Simulation summary

According to r2SCAN0, SiO2 (Fdd2) has a calculated band gap of 8.89 eV. When SiO2 (phase not stated) is measured, the band gap is 9.0 eV (indirect).
At the r²SCAN level, Er3Ni2Al2Si2 (Pm) shows a formation energy of -0.64 eV per atom.
At the GGA-PBEsol level, Ag4 F1 Ni1 O2 (#12) shows a magnetic moment of 0.00 μB per atom.
At the r²SCAN level, Cs3N2Br9 (Imm2) shows a volume of 37.8 Å³ per atom.
At the r2SCAN+U level, F16 Mn5 (#2) shows a magnetic moment of 0.90 μB per atom.
According to r²SCAN, Au2 Ba3 H8 (#139) has a magnetic moment of 0.00 μB per atom.
According to r²SCAN, Be2 Ca1 Ru2 (#139) has a largest atomic moment of 0.89 μB, a magnetisation of 0.29 T, a size of the spin polarisation at Fermi level of 17 % and a lead of parallel spins over the best other order of 2 meV per magnetic atom.
At the an optimally tuned hybrid (PBE-based) level, cubic perovskite RbMgF3 (#221) shows a tuned share of exact exchange at short range of 45.1 % and a spread of the Wannier function that it's tuned on of 0.87 Å².
At the r²SCAN level, L12 Pt3Pb (Pm-3m) (no spin) shows a volume of 17.1 Å³ per atom. In the lab, Pt3Pb (Pm-3m) shows a volume of 16.71 Å³/atom (diffraction).
According to HSE06+D3, beta-Cu2HgI4 has a calculated band gap of 1.86 eV. As measured, Cu2HgI4 (I-42m) has a band gap of 1.96 eV (film, optical measurement).
At the r²SCAN level, BiThOF5 (P21/m) shows a formation energy of -3.46 eV per atom.
At the r²SCAN level, Al1 Fe1 Ga1 (#43) shows a density of 6.40 g/cm³, an energy above competing phases of 48 meV/atom and a cohesive energy of 3.83 eV/atom.
At the r2SCAN+U level, Ca1 Co1 O5 V2 (#20) shows a volume of 10.6 Å³ per atom.
At the r²SCAN level, Bi4 Pd5 Pt1 (#25) shows a bulk modulus of 110 GPa.
At the HSE level, Cd1 Ge2 O5 (#2) shows a formation energy of -1.57 eV per atom.
According to r2SCAN+rVV10, Li2 Sn1 Te2 (#164) has a volume of 26.8 Å³ per atom.
At the GGA-PBE level, Ni1 O3 Se1 (#62) shows a volume of 11.2 Å³ per atom.
According to GGA-PBE, Ge2 Ho1 Ru4 V1 (#141) (no spin) has a density of 10.65 g/cm³ and a states at Fermi level of 0.14 per eV per atom.
At the r²SCAN level, the Al2 Nb1 Ti3 (112) surface (#139) shows a work function of 3.87 eV.
At the r2SCAN+rVV10 level, Cs2 Pb1 Zn1 (#63) shows a magnetic moment of 0.00 μB per atom.
At the GGA-PBE level, Os2 Sc1 Ta1 (#225) shows a calculated band gap of 0.00 eV.
According to r²SCAN, C1 N3 Ti4 (#221) has a density of 5.30 g/cm³, an energy above competing phases of 5 meV/atom, a cohesive energy of 6.82 eV/atom and a states at Fermi level of 0.36 per eV per atom.
According to r²SCAN, C1 Si3 Yb5 (#193) has a density of 8.27 g/cm³, an energy above competing phases of 138 meV/atom, a cohesive energy of 4.01 eV/atom and a states at Fermi level of 1.34 per eV per atom.
According to r2SCAN+rVV10, Ca1 Sn1 Te4 Tl2 (#121) has a volume of 33.6 Å³ per atom.